{"compound": "rock-salt CsCl", "space_group": "Fm-3m", "system": "neutral Cs vacancy, 32-atom cell, Cs-rich", "method": "PET-OMat-S (machine-learned potential)", "formation energy [eV]": 3.0}
{"compound": "Hf₂TiSnS₈", "space_group": "No. 10", "method": "PBE+D3(BJ)", "computed smallest direct gap [eV]": 0.560}
{"compound": "Fe", "space_group": "No. 225", "method": "DFT (PBEsol)", "remark": "doubtful", "density of states within about 0.4 eV of the Fermi level [states/eV per atom]": 1.630}
{"compound": "InScO3", "space_group": "R3c", "system": "(11-20) surface, 10.9 Å film", "method": "hybrid DFT (HSE06)", "computed band gap [eV]": 3.3}
{"compound": "Mo₄SSe₇", "space_group": "No. 8", "system": "isolated sheet, number of layers: 1", "method": "r2SCAN+D3(BJ)", "remark": "doubtful", "ionization energy [eV]": 5.5}
{"compound": "Pb₂SSe(110) surface", "space_group": "No. 99", "system": "12.3 Å thick film", "method": "DFT-LDA", "electron affinity [eV]": 3.6}
{"compound": "InGaAl4As6", "space_group": "P2", "system": "neutral In interstitial, 24-atom cell, from the pure elements", "method": "DFT (PBEsol)", "remark": "doubtful", "formation energy [eV]": 2.9}
{"compound": "WMoS₄", "space_group": "No. 6", "system": "isolated sheet, 4-layer slab", "method": "HSE06@PBE", "computed band gap [eV]": 1.4, "experimental value": "WMoS4 (alloy, P63/mmc): band gap 2.2 eV (1 layer, 300 K, scanning tunnelling spectroscopy)"}
{"compound": "SiWN2", "space_group": "P3m1", "method": "MACE-MPA-0 (machine-learned potential)", "formation energy [eV/atom]": -0.6}
{"compound": "ZrTiO₄", "space_group": "No. 4", "method": "DFT (PBEsol)", "formation energy [eV/atom]": -3.3, "experimental value": "ZrTiO4 (Pbcn): formation enthalpy -2024.1 kJ/mol (298 K)"}
{"compound": "Sn₂SeTe(112̄0) surface", "space_group": "No. 166", "system": "8.7 Å thick film", "method": "HSEsol", "computed smallest direct gap [eV]": 0.983}
{"compound": "pyrite-type OsSe₂(001) surface", "system": "11.9 Å thick film", "method": "PET-OMat-S (machine-learned potential)", "surface energy [J/m2]": 1.1}
{"compound": "chalcopyrite-type ZnGeP₂(110) surface", "system": "7.7 Å thick film", "method": "DFT (PBEsol)", "ionization energy [eV]": 5.3}
{"compound": "BaGe₃", "space_group": "No. 166", "method": "PET-OMAD-S (machine-learned potential)", "volume [Å³/atom]": 24}
{"compound": "InAlS₃", "space_group": "No. 161", "method": "DFT (PBEsol)", "elastic constant C33 [GPa]": 137.5, "elastic constant C44 [GPa]": 34.22, "highest zone-centre vibration of the computed cell [cm⁻¹]": 366.2, "Poisson's ratio (Hill average)": 0.306, "longitudinal speed of sound in a polycrystal [km/s]": 5.854, "transverse speed of sound in a polycrystal [km/s]": 3.096}
{"compound": "CaMnBi2", "space_group": "P4/nmm", "system": "(100) surface, 9.1 Å film", "method": "DFT-LDA", "remark": "not the ground state", "computed band gap [eV]": 0.0, "experimental value": "bulk CaMnBi2 (P4/nmm): band gap 0 eV (a metal, no gap)"}